Calculated properties

crystal	space group	case	lab value	functional	remark	result
rhombohedral Ta₅W₂C₇	No. 166	-	-	DFT (PBE)	-	heat of formation -0.41 eV atom⁻¹
GeSb₂S₄	-	two-dimensional (2D) nanosheet	-	DFT (PBEsol)	-	average in-plane Young's modulus Y2D 92.86 N/m
cubic CoZrF₆	-	-	volume = 15.93 Å³/atom (diffraction)	PET-OMat-S (machine-learned potential)	-	mean atomic volume 16.9 Å³ per atom
tetragonal In₂PAs	No. 115	-	-	DFT (PBE)	-	mean atomic volume 28.0 Å³ per atom
hexagonal WMoSe₄	No. 187	+1.5% biaxial strain in the (0001) plane	-	PBE+D3(BJ)	-	strain energy per atom 5.770 meV atom⁻¹; mean in-plane normal stress in the tension-positive convention 3.234 GPa
tetragonal InGaTe₂	No. 130	-	-	PET-MAD-S 1.6 (machine-learned potential)	doubtful: it includes the strain energy of another functional's geometry	heat of formation -0.37 eV atom⁻¹
rhombohedral In₃AlP₄	No. 160	-	-	DFT (PBEsol)	-	hole effective mass mh* harmonically averaged over directions 0.184 m_e
tetragonal LiBeAs	No. 129	+2% uniaxial strain along [100]	-	GW (G0W0@PBE)	-	calculated smallest valence-to-conduction band gap at the same k-point 1.825 eV
tetragonal SrNi₂Sn₂	No. 129	-	-	DFT (PBE)	-	total magnetic moment per atom 0.00 μB/atom
monoclinic W₃MoTe₈	No. 6	at 2 GPa	-	PBE+D3(BJ)	-	unit cell dimension a 6.254 Å; lattice parameter b 3.467 Å; unit-cell edge length c 13.12 Å; calculated density 9.742 g/cm³; mean nearest-neighbor separation 2.730 Å; shortest W nearest-neighbour distance 2.704 Å
monoclinic Sn₃GeS₄	No. 8	-	-	DFT (r2SCAN)	-	conduction-band effective mass 0.27 m_e
cubic perovskite CaHfO₃	No. 221	at 2 GPa	-	SevenNet-l3i5 (machine-learned potential)	-	mean atomic volume 13.7 Å³ per atom
Gd2Rh9B4C2	P6/mmm	-	-	PBE+U	-	unit cell dimension a 5.604 Å; unit-cell edge length c 8.516 Å
rhombohedral In₇P₂As₅	No. 160	-	-	DFT (PBE)	-	heat of formation -0.23 eV atom⁻¹
Cd3ZnS4	P3m1	-	-	DFT (PBE)	-	conduction-band effective mass 0.13 m_e
tetragonal Ba₂ZrTiO₆	No. 123	+2% biaxial strain in the (110) plane	-	GLLB-SC	-	conduction-band effective mass 0.91 m_e